Computed values

## ordered Hf0.75Zr0.25S0.25Se1.75, atomically thin sheet
MS2 results
calculated min. direct gap: 0.687 eV

## ordered Hf0.375Zr0.625N (space group P-6m2, no. 187), P-6m2 configuration, 38% heteroatomic pairs
MACE-MPA-0 (machine-learned potential) results
remark: without LO-TO splitting
highest optical phonon frequency at Γ: 606 1/cm

## ordered ZnSe0.5Te0.5 (space group Pm, no. 6)
PBEsol results
m_h* (harmonic average over directions): 0.196 mₑ

## monoclinic Se (space group P2_1/c, no. 14)
r2SCAN+D3(BJ) results
mean atomic volume: 30.5 Å³ per atom
measured: volume 29.25 Å³/atom (150 K, diffraction)

## Hf2ZrSe6, sheet, +1.5% biaxial strain in its plane
PBE results
average electron effective mass: 0.35 mₑ

## TaP (space group P-6m2, no. 187), +1.2% equibiaxial strain in (0001)
PBE results
remark: without LO-TO splitting
highest optical phonon frequency at Γ: 355 1/cm
measured: unstrained TaP (non-centrosymmetric body-centred tetragonal (NbAs type), I41md): highest zone-centre phonon 410.9 cm⁻¹ (single crystal, 300 K, polarized micro-Raman)

## CuPt-ordered GaP0.5As0.5, +0.75% equibiaxial strain in (11-20)
GFN1-xTB (tight binding) results
softest optical mode frequency at q = 0 (negative if unstable): 59.72 1/cm

## beta-Fe2PO5 (space group I4_1/amd, no. 141), under uniaxial strain of -1% in the [110] direction
PET-OMat-S (machine-learned potential) results
remark: doubtful: this method may have relaxed the cell to another structure than the given one
energy difference ΔE with respect to the unstrained lattice: -0.393 meV/atom
stress along the uniaxial loading direction (positive for tension): -2.167 GPa

## Sr4PdPb (space group Pmn2_1, no. 31)
PBE results
mean atomic volume: 37.3 Å³ per atom

## ordered Cs0.5Rb0.5PbI3 (space group P4/mmm, no. 123), under 1.5 GPa
PBEsol results
mean atomic volume: 45.5 Å³ per atom

## w-BN (space group P6_3mc, no. 186), under uniaxial strain of -0.8% in the [11-20] direction
PBE results
mean atomic volume: 5.9 Å³ per atom
measured: unstrained BN (F-43m): volume 5.91 Å³/atom (diffraction)

## ZrSSe, atomically thin sheet
LDA results
average nearest-neighbor distance: 2.574 Å
out-of-plane distance between the outermost atoms: 3.014 Å
a: 3.660 Å
mean distance between the zirconium site and the 6 closest atoms: 2.597 Å

## ordered InP0.4As0.6 (space group Imm2, no. 44)
PET-MAD-S 1.6+D3(BJ) (machine-learned potential) results
G_H: 26.08 GPa
Young's modulus (Voigt–Reuss–Hill average): 68.50 GPa
Poisson's ratio (Voigt–Reuss–Hill average): 0.313
Vickers hardness predicted by an empirical model: 3.939 GPa
longitudinal wave velocity of the polycrystalline aggregate: 4.248 km s⁻¹
transverse sound velocity v_t of the polycrystalline aggregate: 2.216 km s⁻¹

## Pb2ScTaO6 (space group Pmm2, no. 25)
LDA results
remark: doubtful
m_h* (harmonic average over directions): 0.493 mₑ

## rhombohedral double perovskite Ba2BiTaO6, -0.8% equibiaxial strain in (0001)
r2SCAN results
average electron effective mass: 0.51 mₑ

## SnSSe (space group P6_3mc, no. 186), using the WSSe cell parameters
r2SCAN results
calculated electronic band gap: 0.00 eV
measured: SnSSe (alloy, P-3m1): band gap 1.59 eV (nanostructure, diffuse reflectance)